Simulation summary

Crystal, Space group, Case, Method, Remark, Result, measured
Ti2IrGe2, C2/m, -, TM, -, electronic density of states near the Fermi level (within about 0.2 eV) 0.603 states/eV per atom, -
Fe1 Hf4, I4/m, "(100)-oriented surface, slab thickness = 3.8 Å", r²SCAN, -, E_vac − EF 3.8 eV, -
manganese, P6_3/mmc, -, r²SCAN, -, mean atomic volume 10 Å^3/atom, Mn (I-43m): volume 12.20 Å³/atom (diffraction)
Cu1 K2 O2, -, "thin film exposing the (110) face, ≈11-Å-thick layer with the outermost Cu substituted by Ni, indices in the ordered crystal's lattice basis", LDA, "doubtful: the run may have ended in a false, metastable or unconverged electronic or spin state", E_vac − EF 3.8 eV, -
B2 Nb3, P4/mbm, "Pb_{Nb} center (12-fold site), dopant: Pb, 4.17%", AM05, -, electronic density of states near the Fermi level (within about 0.4 eV) 0.317 states/eV per atom, -
Al2 In1 N4 Y1, P3m1, "Y_{In}[0] center, +3% biaxial epitaxial strain on (0001) (ordered-phase indexing), 32-atom simulation cell, elemental phases as reference", PET-OMat-S (machine-learned potential), -, formation energy -2.9 eV, -
Cu1 Ti1 Zr1, -, "thin film exposing the (110) face, ca. 9 Å thick, outermost copper exchanged for silver", HSE, -, computed band-gap energy 0.0 eV, -
As5 Ga7 P2, I-4m2, "Ga_{P}[0] center, 28-atom host supercell, chemical potentials taken from the elemental phases", GGA-PBEsol, -, formation energy 2.2 eV, -
C1 N1 P2 Ti4, P-3m1, "(11-20)-oriented surface, slab thickness = 7.8 Å", vdW-DF3-opt2, -, E_vac − EF 4.4 eV, -
Cd1 H1 K2 Sb1, P2_1/m, "(010)-oriented surface, slab thickness = 9.6 Å", BLYP+D3, -, computed band-gap energy 1.5 eV, -
Mg2NiO4, Imma, "Au substituting for Ni, 1 in 8", HSE, -, computed widest band gap in the vicinity of the Fermi level 0.427 eV; computed energy gap between occupied and unoccupied states 0.320 eV; total magnetic moment per cell 1 μ_B; highest spin moment of any atom 0.696 μ_B, -
La3TiBi5, P63/mcm, "Sc substituting for La, 1 in 12", r²SCAN, -, a 9.761 Å; c-axis lattice parameter 6.502 Å; ⟨d⟩ from the doped site to its 13 NNs 3.549 Å; relative variation of the volume per atom -1.144 %, -
gamma′-trinickel aluminide, Pm-3m, "C_{i}[0] center, 32-atom simulation cell", r²SCAN, -, electronic density of states near the Fermi level (within about 0.4 eV) 0.650 states/eV per atom; degree of spin polarisation around EF -31.58 %; total magnetic moment per cell 3.401 μ_B; highest spin moment of any atom 0.213 μ_B, -
Au1 C2 Li1, P-6m2, -, r²SCAN, -, mean atomic volume 16 Å^3/atom, -
ordered Ga0.25Al0.75Sb, Pm, "V_{Al}[0] center (site 1 of 3), 32-atom simulation cell", r²SCAN, -, average outward displacement of the defect's nearest neighbors -0.258 Å; max. displacement of host atoms 0.281 Å, -
chalcostibite copper antimony disulfide, -, "W_{Cu} center, substituted fraction x = 1/8", GGA-PBEsol, -, substitution energy 2.0 eV, -